Cu₈AuGa₇O₁₆ (P1, #1) | r2SCAN | theoretical band-gap energy: 0.00 eV
Ba₂Be₂P₃ (C2/m, #12) | HSE06 | theoretical band-gap energy: 0.00 eV
SrRu₂O₆ (P3̄1m, #162) | HSE06 | theoretical band-gap energy: 2.35 eV; vs lab value: band gap = 0.4 eV (single crystal, 10 K, Ru L3 RIXS)
K₃GdI₃Cl₃ (R3, #146) | HSE06 | theoretical band-gap energy: 4.69 eV
AgScO₂ (P6₃/mmc, #194) | HSE06 | theoretical band-gap energy: 3.57 eV; vs lab value: AgScO2 (R-3m): optical gap = 3.8 eV (powder, diffuse reflectance)
defect chalcopyrite HgGa₂S₄ (I4̄, #82) | DD-r2SCANH with spin-orbit coupling | theoretical band-gap energy: 3.01 eV; vs lab value: band gap = 2.84 eV (defect chalcopyrite, 298 K)
Na4Al3Si3O12(OH) (R3c) | HSE06 | theoretical band-gap energy: 5.99 eV
Sr₂PbTeO₆ (C2/m, #12) | HSE06 | theoretical band-gap energy: 3.33 eV
Y₆Bi₁₇VO₃₆ (P1, #1) | HSE06 | theoretical band-gap energy: 2.53 eV
Mg₃ZnGa₈Sn₄N₁₆ (I4̄m2, #119) | r2SCANh | theoretical band-gap energy: 2.18 eV
orthorhombic Sr2Si (Pnma) | DD-r2SCANH with spin-orbit coupling | theoretical band-gap energy: 0.91 eV
Sc2TeS2 (Immm) | DD-r2SCANH with spin-orbit coupling | theoretical band-gap energy: 1.55 eV
Pb₂Ti₃O₈ (C2/m, #12) | QSGW | theoretical band-gap energy: 3.72 eV
CaBe7Cd8Ge16P32 (I-4), no spin | r2SCANh | theoretical band-gap energy: 1.78 eV
Sr₃(AsO₄)₂ (R3̄m, #166) | HSE06 | theoretical band-gap energy: 6.17 eV
LiNd₂RuO₆ (P2₁/c, #14) | HSE06 (remark: 4f levels left out) | theoretical band-gap energy: 2.55 eV